{"formula": "FeSi-type osmium monosilicide", "sg": "P213", "xc": "PBE+D3", "theoretical smallest direct gap [eV]": 0.57, "expt.": "band gap 0.34 eV (cubic FeSi type, 300 K)"}
{"formula": "lithium iodide (LiI)", "sg": "Fm-3m", "xc": "B3LYP", "V/N [Å³ per atom]": 28.7, "expt.": "volume 27.00 Å³/atom (diffraction)"}
{"formula": "rock-salt rubidium fluoride", "sg": "Fm-3m", "xc": "GGA-PBEsol", "V/N [Å³ per atom]": 22.1, "expt.": "volume 22.43 Å³/atom (diffraction)"}
{"formula": "rock-salt BaS", "sg": "Fm-3m", "xc": "BLYP", "K_0 [GPa]": 38, "expt.": "bulk modulus 55.1 GPa (powder, isothermal, pressure derivative assumed 5.5, static compression)"}
{"formula": "manganese germanium diphosphide (MnGeP2)", "sg": "I-42d", "xc": "MS2", "remark": "in its own antiferromagnetic order", "net magnetization [μ_B/atom]": 0.00}
{"formula": "In2Na2GeS6", "sg": "Cc", "xc": "BEEF-vdW", "a [Å]": 12.377, "cell parameter along the b axis [Å]": 7.965, "cell parameter along the c axis [Å]": 12.605, "β angle [degrees]": 108.71, "expt.": "a = 12.165, b = 7.821, c = 12.236 Å (single crystal, 293 K, single-crystal X-ray diffraction, on the paper's own axes)"}
{"formula": "Eu9MgB20O41S2", "sg": "P63/m", "xc": "r²SCAN+D4", "net magnetization [μ_B/atom]": 0.78}
{"formula": "bismuth germanate (Bi4Ge3O12)", "sg": "I-43d", "xc": "BEEF-vdW", "V/N [Å³ per atom]": 16.4, "expt.": "volume 15.22 Å³/atom (diffraction)"}
{"formula": "lithium iron phosphate (LiFePO4)", "sg": "Pnma", "xc": "r²SCAN+D4", "Fe spin magnetic moment m_s [Bohr magnetons]": 3.39, "expt.": "ordered moment 3.8 μB (olivine, for Fe, neutron diffraction)"}
{"formula": "rock-salt strontium telluride", "sg": "Fm-3m", "xc": "PET-OMat, Reuss's bound at 300 K, on a structure that the potential relaxed and DFT didn't", "K_0 [GPa]": 31, "expt.": "bulk modulus 40 GPa"}
{"formula": "Ga2BaGe2O8", "sg": "P21/c", "xc": "HSE06+D3", "remark": "of the electrons alone, at long wavelengths", "refractive index": 1.66, "birefringence magnitude": 0.0220}
{"formula": "CsCl-type thallium iodide", "sg": "Pm-3m", "xc": "HSE", "formation energy [eV/atom]": -0.70, "expt.": "TlI (Cmcm): formation enthalpy -123.8 kJ/mol (298 K)"}
{"formula": "perovskite KNiF3", "sg": "Pm-3m", "xc": "HSEsol", "remark": "in its own antiferromagnetic order", "net magnetization [μ_B/atom]": 0.00}
{"formula": "FeSi-type manganese monosilicide", "xc": "HSE06+D3", "remark": "in its own antiferromagnetic order", "net magnetization [μ_B/atom]": 0.00, "expt.": "saturation moment per atom 0.2 μB (B20, spontaneous moment per Mn; helimagnetic in zero field)"}
{"formula": "2H-gallium(II) sulfide", "xc": "GGA-PBEsol", "V/N [Å³ per atom]": 22.1, "expt.": "volume 21.57 Å³/atom (diffraction)"}
{"formula": "barium nickel tantalate (Ba3NiTa2O9)", "sg": "P-3m1", "xc": "DFT-LDA", "remark": "in its own antiferromagnetic order", "net magnetization [μ_B/atom]": 0.00}